According to r²SCAN, AlBiSe2 [C2/c] has a volume of 25.2 Å³ per atom. According to r²SCAN, Sc₃Ir₃Co₃AlIn₂ [Imm2] has a volume of 15.2 Å³ per atom. At the MACE-MPA-0 (machine-learned potential) level, CaBO₃ [P1] shows a volume of 12.5 Å³ per atom. At the PET-OMat-S (machine-learned potential) level, CuNiIn₃ [P3m1] shows a volume of 18.9 Å³ per atom. According to HSE06+D3(BJ), ordered GaTe₀.₇₅Se₀.₂₅ [P3m1] (at a pressure of 6 GPa) has a volume of 24.3 Å³ per atom. According to rVV10, SiSe₂ [Ibam] (at a pressure of 8 GPa) has a volume of 22.2 Å³ per atom. Experiment gives SiSe2 (Ibam) at ambient pressure a volume of 28.25 Å³/atom (diffraction). According to GGA-PBEsol, AuAsO₂ [P2₁/m] ((001) in-plane biaxial strain of +1.6%) has a volume of 14.7 Å³ per atom. According to PBEsol+D3, Zn₃SSe₂ [I-4m2] ((001) in-plane biaxial strain of +1.6%) has a volume of 20.8 Å³ per atom.